Computed values

| crystal | symmetry | case | functional | result | experiment |
|---|---|---|---|---|---|
| ZrSb | P6$_3$/mmc | - | r²SCAN+rVV10 | interband ε2 (0.5 eV) 31; interband ε2 (0.75 eV) 27; interband ε2 (1 eV) 24; interband ε2 (1.25 eV) 20; interband ε2 (1.5 eV) 15; interband ε2 (2 eV) 13 | - |
| ZrCu$_2$ | Cmcm | - | r2SCAN | mean Bader charge (Zr) 1.34 e; mean Bader charge (Cu) -0.67 e | - |
| Fr$_2$PtPo$_2$ | Immm | - | r²SCAN+rVV10 shifted to the HSE06 gap | refractive index at 589 nm (along a) 4.54; refractive index at 589 nm (along b) 3.59; refractive index at 589 nm (along c) 2.56 | - |
| PtSc6S4 | Cmcm | - | r2SCAN | shear modulus 56.6 GPa; Young's modulus 143 GPa; Poisson ratio 0.27; density 4.79 g/cm³; hydrostatic bulk modulus 102 GPa; universal anisotropy index 0.28 | - |
| Fr$_2$Te$_5$ | C2/m | - | r²SCAN+rVV10 | formation energy -0.65 eV per atom | - |
| Sr$_{17}$Ta$_{10}$S$_{42}$ | P1 | - | r²SCAN+rVV10 | nearest neighbours (Ta–S) 2.23 Å; nearest neighbours (Sr–S) 2.92 Å | - |
| K2NiF4-type Sr$_2$TiO$_4$ | - | - | HSE06 | theoretical band gap 3.52 eV | band gap = 3.25 eV (powder, photoelectrochemical photocurrent spectrum) |
| La$_3$Ru$_2$Ge$_4$ | C2/m | - | r2SCAN | mean Bader basin volume (La) 22.6 Å³; mean Bader basin volume (Ru) 20.9 Å³; mean Bader basin volume (Ge) 23.0 Å³ | - |
| Sn$_4$Se$_3$S | Pmn2$_1$ | 119Sn Mössbauer spectrum | r²SCAN+rVV10 | mean isomer shift against CaSnO3 or SnO2 3.62 mm/s | - |
| ScMgInSn | Pmmm | - | r2SCAN | field gradient Vzz (Sc) 0.31 ×10²¹ V/m²; field gradient's asymmetry (Sc) 0.09; quadrupole coupling size (Sc) 1.64 MHz; highest NQR line (Sc) 0.351 MHz; field gradient Vzz (Mg) 0.71 ×10²¹ V/m²; field gradient's asymmetry (Mg) 0.57 | - |
| Ag$_2$InGa$_6$ | C2/m | - | r2SCAN | mean Bader basin volume (Ag) 20.2 Å³; mean Bader basin volume (In) 22.2 Å³; mean Bader basin volume (Ga) 18.5 Å³ | - |
| B2 CeP | - | - | r2SCAN | electrons per atom (filled shells, Ce 5d) 2.0; electrons per atom (filled shells, Ce 4f) 1.1; band centre from the Fermi level (filled shells, Ce 4f) -0.45 eV; electrons per atom (filled shells, P 3p) 3.7; band centre from the Fermi level (filled shells, P 3p) -2.27 eV | - |
| LaCoP | I41md | - | r2SCAN | electrons per atom (filled shells, La 5d) 2.2; electrons per atom (filled shells, La 4f) 0.2; band centre from the Fermi level (filled shells, La 4f) -1.99 eV; electrons per atom (filled shells, Co 3d) 7.8; band centre from the Fermi level (filled shells, Co 3d) -2.24 eV; electrons per atom (filled shells, P 3p) 3.9 | - |
| C$_{12}$H$_8$Ag$_2$N$_4$ | C2/c | - | r²SCAN+rVV10 shifted to the HSE06 gap | refractive index at long wavelengths 2.04; electronic permittivity 4.17; refractive index at 589 nm 2.16; birefringence at long wavelengths 0.401; birefringence at 589 nm 0.511; Abbe number 10 | - |
| Y3NbO7 | P-1 | - | r2SCAN | bulk over shear modulus 1.91; longitudinal sound speed 7.18 km/s; transverse sound speed 3.99 km/s; mean sound speed 4.44 km/s; Debye temperature 558 K; minimum lattice thermal conductivity 1.5 W/(m K) | - |
| PdTiTe$_2$ | P2$_1$/c | - | r²SCAN+rVV10 | theoretical band gap with spin-orbit coupling 0.00 eV | - |